{"compound": "MgCdTe2", "space_group": "R3m", "system": "(11-20) surface, 4.6 Å film", "method": "HSE06@PBE", "calculated band gap [eV]": 3.05}
{"compound": "RuB2", "space_group": "Pmmn", "system": "(100) surface, 7.1 Å film", "lab value": "bulk RuB2 (orthorhombic layered, puckered boron honeycomb, Pmmn): band gap 0 eV (metallic, no gap)", "method": "WC", "calculated band gap [eV]": 0.00}
{"compound": "CsCl-type ScAg (110)", "system": "slab thickness = 4.8 Å", "method": "PW91", "calculated band gap [eV]": 0.00}
{"compound": "ZnGeAsP", "space_group": "I2_12_12_1, no. 24", "method": "LDA", "calculated band gap [eV]": 0.80}
{"compound": "Al4PSb3", "space_group": "Amm2, no. 38", "method": "PBEsol", "calculated band gap [eV]": 0.31}
{"compound": "3C-carborundum", "space_group": "F-43m, no. 216", "lab value": "band gap 2.3 eV (β (cubic, 3C))", "method": "rSCAN", "calculated band gap [eV]": 1.74}
{"compound": "SnPtS2Se2", "space_group": "C2/m, no. 12", "system": "two-dimensional (2D) nanosheet, 2 monolayers", "method": "LDA", "calculated band gap [eV]": 0.69}
{"compound": "niobium diphosphide (100)", "space_group": "C2/m, no. 12", "system": "slab thickness = 11.6 Å", "method": "HSE06", "calculated band gap [eV]": 0.00}